Ta$_4$CN$_2$ (I4/mmm, No. 139) | DFT-LDA | D(E) averaged from about 0.4 eV below to about 0.4 eV above E$_F$ 0.429 states/eV per atom
ordered Zr$_{0.5}$Ti$_{0.5}$Si (P2$_1$/m, No. 11), Ta$_{Zr}$, with 25% tantalum | DFT-LDA | D(E) averaged from about 0.4 eV below to about 0.4 eV above E$_F$ 0.376 states/eV per atom
TaPbS2 (P63/mmc) | LAK (remark: doubtful) | D(E) averaged from about 0.4 eV below to about 0.4 eV above E$_F$ 0.308 states/eV per atom
delta-MoN (P63mc), C substituting for N (site 2 of 2), 1 in 16 | GGA-PBEsol | D(E) averaged from about 0.4 eV below to about 0.4 eV above E$_F$ 0.427 states/eV per atom
CuZrSiAs (P4/nmm, No. 129), at a (001) biaxial strain of +2%, indices referred to the ordered structure's axes | GGA-PBEsol | D(E) averaged from about 0.4 eV below to about 0.4 eV above E$_F$ 0.209 states/eV per atom
WNbS$_2$Te$_2$ (P3m1, No. 156), As$_{Te}$ (next to 3 W), substitution level 1/8 | PBE+D3(BJ) (remark: doubtful: the average over energy may be far from the value at the Fermi level itself, and can even change the other way) | D(E) averaged from about 0.4 eV below to about 0.4 eV above E$_F$ 0.594 states/eV per atom
Ta$_5$Zr$_2$C$_7$ (P$\bar{1}$, No. 2) | PBE+rVV10L | D(E) averaged from about 0.4 eV below to about 0.4 eV above E$_F$ 0.290 states/eV per atom
Al$_3$Ag (P4/mmm, No. 123), neutral V$_{Al}$ (next to 12 Al), (001)-oriented, in-plane biaxial strain of -1%, supercell size 32 atoms | RPBE (remark: doubtful: the k-mesh, or the interpolation on it, may be too coarse) | D(E) averaged from about 0.4 eV below to about 0.4 eV above E$_F$ 0.362 states/eV per atom
TiTaAl6 (Cmmm) | GGA-PBE | D(E) averaged from about 0.4 eV below to about 0.4 eV above E$_F$ 0.316 states/eV per atom
Si$_5$Ge$_2$C (P$\bar{4}$2m, No. 111) | GGA-PBEsol | D(E) averaged from about 0.4 eV below to about 0.4 eV above E$_F$ 0.106 states/eV per atom | VRH shear modulus G 65.99 GPa | polycrystalline Young's modulus (Hill) 163.3 GPa | mixing enthalpy with respect to P$\bar{4}$3m Si$_5$Ge$_3$ and P$\bar{4}$3m Si$_5$C$_3$ 129.6 meV/atom | VRH Poisson's ratio 0.237 | Vickers hardness predicted by an empirical model 9.965 GPa
W$_2$NbS$_6$, 2D sheet | r2SCAN+D3(BJ) | D(E) averaged from about 0.4 eV below to about 0.4 eV above E$_F$ 0.300 states/eV per atom
Rh$_3$ScB (R$\bar{3}$m, No. 166) | r2SCAN meta-GGA | D(E) averaged from about 0.4 eV below to about 0.4 eV above E$_F$ 0.494 states/eV per atom
PrMg$_2$ (I4$_1$/amd, No. 141) | GGA-PBE | D(E) averaged from about 0.4 eV below to about 0.4 eV above E$_F$ 2.306 states/eV per atom | spin polarization P close to the Fermi level 61.19 % | maximum local spin moment 2.373 μB; vs experimental value: PrMg2 (Fd-3m): ordered moment 2 μB (for Pr, neutron powder diffraction)
CaF2-type Ga$_2$Pt, Au$_{Pt}$, substitution level 1/8 | GGA-PBEsol (remark: doubtful) | D(E) averaged from about 0.4 eV below to about 0.4 eV above E$_F$ 0.427 states/eV per atom
ZrHfYLi (P3m1, No. 156) | r2SCAN meta-GGA | D(E) averaged from about 0.4 eV below to about 0.4 eV above E$_F$ 1.027 states/eV per atom
PdIn (P4/mmm), Hg substituting for In, under +1% of biaxial strain in the (001) plane, 25% Hg | GGA-PBEsol | D(E) averaged from about 0.4 eV below to about 0.4 eV above E$_F$ 0.399 states/eV per atom
Nb$_2$Ta$_2$SiN$_2$ (F222, No. 22) | LAK | D(E) averaged from about 0.4 eV below to about 0.4 eV above E$_F$ 0.464 states/eV per atom
TiSc$_3$N$_4$ (Pm$\bar{3}$m, No. 221) | WC | D(E) averaged from about 0.4 eV below to about 0.4 eV above E$_F$ 0.162 states/eV per atom
ordered Sn$_{0.25}$Ge$_{0.625}$Si$_{0.125}$ (R3m, No. 160), Bi$_{Sn}$ (next to 4 Ge), with 12.5% bismuth | r2SCAN meta-GGA | D(E) averaged from about 0.4 eV below to about 0.4 eV above E$_F$ 0.114 states/eV per atom
TaAsP (C2/m, No. 12), neutral V$_{Ta}$, 36-site supercell | r2SCAN meta-GGA | D(E) averaged from about 0.4 eV below to about 0.4 eV above E$_F$ 0.237 states/eV per atom
TiIrO4 (I-4m2), neutral Ir-on-Ti antisite, 30-atom cell | GGA-PBE | D(E) averaged from about 0.4 eV below to about 0.4 eV above E$_F$ 0.480 states/eV per atom
Co3Ag3Sb2 (P4mm) | GGA-PBE | D(E) averaged from about 0.4 eV below to about 0.4 eV above E$_F$ 0.866 states/eV per atom | spin polarization P close to the Fermi level -46.84 % | maximum local spin moment 1.589 μB
TiNb2CN2 (Imm2) | PBEsol+SOC | D(E) averaged from about 0.4 eV below to about 0.4 eV above E$_F$ 0.366 states/eV per atom
MoNbS$_2$Se$_2$ (P3m1, No. 156), Sb$_{Mo}$, substitution level 1/4 | RPBE | D(E) averaged from about 0.4 eV below to about 0.4 eV above E$_F$ 0.488 states/eV per atom